Simulation summary

ThCoB (space group P4/nmm)
functional: r2SCAN
spectral bandwidth of optical hyperbolicity: 0.00 eV
CIELAB chroma: 1
color coordinate L*: 79
a* (redness/greenness): 0.00
color coordinate b*: 0.00
minimum plasma energy over polarizations: 3.00 eV

I-Cu2WS4 (space group #121)
functional: HSE06
theoretical band gap Eg: 2.47 eV
experiment: optical gap 2.1 eV (roughly, at an unstated temperature, by diffuse reflectance, on a powder)

CsLuO2 (space group #152)
functional: r2SCAN
ΔHf: -2.77 eV/atom

LaPaN2Se (space group #38)
functional: r²SCAN+rVV10
density: 7.77 g/cc
energy relative to competing phases: -20 meV per atom
cohesive energy: 6.79 eV/atom

Ti2CN (space group #141)
functional: r2SCAN
minimum over directions of the r2SCAN phonon-limited resistivity ρ at room temperature: 12.71 μΩ·cm
ratio of the largest to the smallest principal resistivity calculated with r2SCAN: 1.7
phonon-limited resistivity at 77 K from the Ziman formula (r2SCAN): 0.68 μΩ·cm
phonon-limited (1/ρ)(dρ/dT) at room temperature: 0.50 % per K
Drude relaxation time at room temperature (r2SCAN): 10.7 fs
intraband plasma energy at the r2SCAN level: 5.58 eV

CaYb2Ga2H2 (space group I4/mmm)
functional: PBE
ΔHf: -0.52 eV/atom

Th2SnPo (space group #166)
functional: r2SCAN
total magnetic moment per atom: 0.00 μ_B/atom

Na2HfCl6 (space group P-31m)
functional: r²SCAN+rVV10
cell volume per atom: 25.9 Å³/atom

PdPtSn2 (space group #164)
functional: PBEsol
electrical resistivity of a square nanowire 8 nm wide at room temperature: 15.8 μΩ·cm

FeGeSe2 (space group #7)
functional: r2SCAN
remark: or more
electron effective mass in the heaviest direction: 50 m₀

ordered In0.25Ga2.75BO6 (space group #6)
functional: r2SCAN
cell volume per atom: 9.4 Å³/atom

Zr6CoBi2 (space group #189)
functional: r2SCAN
root mean square Fermi velocity: 3.55 10⁵ m/s
plasma energy ratio max(ħω_p)/min(ħω_p): 2.72

ThCoB4 (space group #65)
functional: r2SCAN
elastic shear modulus: 154.7 GPa
tensile modulus: 370 GPa

NaAsTe2 (space group #9)
functional: r²SCAN+rVV10
density: 4.70 g/cc
energy relative to competing phases: 28 meV per atom
cohesive energy: 2.72 eV/atom

Si12O23 (space group P1)
functional: r2SCAN
effective mass of electrons: 1.08 m₀

CaLaB2N2 (space group #38)
functional: r2SCAN
total magnetic moment per atom: 0.00 μ_B/atom